Crystal	Symmetry	Case	Theory	Remark	Result	lab value
Cu2HgBr3I	P1	-	r2SCAN meta-GGA	-	calculated bandgap energy 0.6 eV	-
tetragonal strontium tungstate	-	-0.8% uniaxial strain along [110]	DFT (PBEsol)	without LO-TO splitting	highest Γ-point phonon frequency 916 cm⁻¹	unstrained SrWO4 (I41/a): highest zone-centre phonon 921 cm⁻¹ (room-temperature Raman scattering)
Al4N3As	P3m1, #156	at 3 GPa	TM	-	near-Fermi-level density of states (DOS, window half-width ≈ 0.2 eV) 0.154 states/eV per atom	-
Hf3N2O3	Cmcm	-	RS-DDH+SOC	-	calculated bandgap energy 4.9 eV	-
CaSrSi	P42/mmc, #131	-	r2SCAN meta-GGA	-	frequency of the lowest Γ-point optical mode (negative values denote imaginary frequencies) 55.83 cm⁻¹	-
PbSi7C2Ge6	Imm2, #44	+1.6% uniaxial strain along [001]	HSE06 hybrid DFT	-	V/N 19 A^3/atom	-
zinc-blende MgSe	F-43m	+2% biaxial strain in the (110) plane	DFT-LDA	-	strain energy 4.724 meV per atom; average in-plane normal stress (+ tensile, − compressive) 1.610 GPa	-
PbSn2Ca3Te6	C2/m, #12	-	HSE06 hybrid DFT	-	calculated direct band gap 0.748 eV	-
Cu5V	Cmmm, #65	-	DFT (PBEsol)	not the ground state	net magnetic moment μ 0.3 μB per atom	-
GaSc2Au	Fm-3m	-	HSE06 hybrid DFT	-	near-Fermi-level density of states (DOS, window half-width ≈ 0.2 eV) 0.440 states/eV per atom	-
CuNi	Pmma, #51	-	HSE12	-	calculated bandgap energy 0.0 eV	-
ilmenite-type ZnSnO3	R-3	-1.5% biaxial strain in the (0001) plane	SevenNet-l3i5 (machine-learned potential)	-	strain energy 5.474 meV per atom; average in-plane normal stress (+ tensile, − compressive) -4.960 GPa	-
AlMg2NaS4	I-42m, #121	-2.4% biaxial strain in the (100) plane	DFT (PBEsol)	-	frequency of the lowest Γ-point optical mode (negative values denote imaginary frequencies) 103.5 cm⁻¹; one-third of the trace of the high-frequency dielectric tensor 4.181; zero-frequency electronic refractive index (directional average) 2.045	-
Ba4N2ClI	R-3m	-	DFT (PBEsol)	doubtful	low-frequency dielectric constant 51	-
In4P3Sb	R3m	-	r2SCAN meta-GGA	-	V/N 28 A^3/atom	-
AgYSSe	Cmm2, #35	+0.75% uniaxial strain along [010]	DFT (PBEsol)	-	calculated bandgap energy 0.9 eV	-
TlK2RbBr4	P2/m, #10	-	r2SCAN meta-GGA	-	cell parameter a 8.192 Å; lattice constant b 4.734 Å; unit-cell edge length c 8.242 Å; ρ_calc 3.786 g cm⁻³; average distance from each atom to its closest neighbor 3.323 Å; cell angle beta (conventional cell) 109.3 degrees	-
AlNaAsH	P63mc, #186	-	WC	-	calculated bandgap energy 2.0 eV	-
SnAl3Ru4	Im-3m, #229	-	PET-OMAD-S (machine-learned potential)	-	B0 204 GPa	-
In2Ga2PSb3	Cm	at 6 GPa	r2SCAN+D3(BJ)	-	calculated bandgap energy 0.9 eV	-
GaInBa6O10	I-42m, #121	+3% biaxial strain in the (001) plane, other dimensions held	r2SCAN meta-GGA	-	near-Fermi-level density of states (DOS, window half-width ≈ 0.4 eV) 1.141 states/eV per atom; strain energy 14.25 meV per atom; average in-plane normal stress (+ tensile, − compressive) 3.907 GPa	-
HfTiSn4	I422	-	r2SCAN+D3(BJ)-ATM	doubtful: the cell and its end members may not have kept one structure	enthalpy of mixing ΔH_mix from the I4/mcm end members HfSn2 and TiSn2 9.632 meV per atom	-
CuPS3	P42/mnm	at 4 GPa	DFT (PBEsol)	-	V/N 18 A^3/atom	-
MnNb2O6	C2/m	-	DFT (PBEsol)	-	V/N 12 A^3/atom	MnNb2O6 (Pbcn): volume 11.73 Å³/atom (diffraction)
InYCO	R-3m, #166	-	SG4	-	hole conductivity effective mass (directional harmonic mean) 0.250 m₀	-
antifluorite dicalcium silicide	-	-	HSE06 hybrid DFT	-	V/N 31 A^3/atom	-
VRu2Si	Fm-3m	at 5 GPa	LAK	not the ground state	net magnetic moment μ 0.2 μB per atom	-
CoLaSi	P4/nmm, #129	-	r2SCAN meta-GGA	-	calculated bandgap energy 0.0 eV	-
Ag2CuSr3As3	R32, #155	at 4 GPa	TM	-	near-Fermi-level density of states (DOS, window half-width ≈ 0.2 eV) 0.199 states/eV per atom	-
Ir3Rb2CsS6	Cm, #8	-1% biaxial strain in the (001) plane	DFT (PBEsol)	-	frequency of the lowest Γ-point optical mode (negative values denote imaginary frequencies) 72.48 cm⁻¹	-
InZrSc2	Pmmm, #47	-	DFT (PBEsol)	-	E_form -0.2 eV/atom	-
SnGa2MgN4	Pmm2, #25	-	PET-MAD-S 1.6 (machine-learned potential)	without LO-TO splitting	highest Γ-point phonon frequency 703 cm⁻¹	-